First-principles data

| Crystal | Space group | System | Method | Remark | Calculated band gap [eV] | measured |
|---|---|---|---|---|---|---|
| disodium selenate (Na2SeO4) | Fddd | - | r2SCAN+rVV10 | - | 4.3 | - |
| Mg3MoN4 | Pmn2_1 | - | HSE | - | 4.3 | - |
| CaPtZn2 | Cmcm | - | r²SCAN | - | 0.0 | - |
| HfB2O5 | P21/c | - | HSE | - | 6.3 | - |
| RbYZnS3 | Cmcm | - | HSE | - | 3.6 | - |
| BaPtAs2 | Cmcm | - | r²SCAN | - | 0.0 | - |
| hafnium(IV) selenide (HfSe2) | R-3m | - | HSE | - | 1.1 | HfSe2 (P-3m1): band gap = 1.1 eV |
| La2ZrO5 | Pnma | - | HSE | - | 5.3 | - |
| B2CS | I-42d | - | HSE | - | 2.2 | - |
| CsYSe2 | R-3m | - | HSE | - | 2.6 | - |
| K2TiS3 | C2/c | - | HSE | - | 2.2 | - |
| CaCu2O3 | Pmmn | - | r2SCAN+rVV10 | - | 1.2 | - |
| CaSnSe2 | R-3m | - | HSE | - | 1.4 | - |
| KCa8Mn15Sb16 | Cm | - | HSE | - | 0.0 | - |
| Mg2HgCdSe4 | I-42m | - | HSE | - | 2.0 | - |
| Bi8In4CrNb3O28 | P1 | - | HSE | - | 2.1 | - |
| Ag2InGaTe4 | I-4 | - | G0W0 with spin-orbit coupling | - | 1.0 | AgGa0.5In0.5Te2 (alloy, I-42d): band gap = 1.14 eV (film, optical absorption) |
| Mg2VN3 | Cc | - | HSE | - | 2.7 | - |
| BaCoO2 | Cmcm | - | r²SCAN | - | 0.7 | - |
| thortveitite-type scandium digermanate | - | - | HSE | - | 6.3 | - |
| SrGe7P10 | P1 | - | r²SCAN | - | 0.9 | - |
| Pt8Ge | I4/mmm | - | r²SCAN | - | 0.0 | - |
| Ca7Ag16SnTe16 | P-3m1 | - | HSEsol | - | 1.6 | - |
| Ba4AgAuO6 | Cmcm | - | HSE | - | 3.1 | - |
| TmNiSb | F-43m | - | HSE | 4f levels left out | 0.4 | band gap = 0.26 eV (polycrystal, 97% dense, Arrhenius fit of the intrinsic resistivity above 750 K) |
| KNaLaTaO5 | P4/nmm | - | HSE | - | 5.2 | - |
| Ag16GaAl15Te8Se24 | P1 | - | HSEsol | - | 2.0 | - |
| spinel-type HgAl2Se4 | - | - | r2SCANh | - | 1.5 | - |
| Ca7TaSi4O17F | Pc | - | HSE | - | 6.3 | - |
| columbite calcium metaniobate | - | - | G0W0 with spin-orbit coupling | - | 5.8 | - |
| Ca5Ga6O14 | Cmc2_1 | start: r²SCAN | GW (G0W0@r2SCAN) | - | 5.8 | - |
| Al4Si2O8(OH)F3 | Pc | - | HSE | - | 7.9 | - |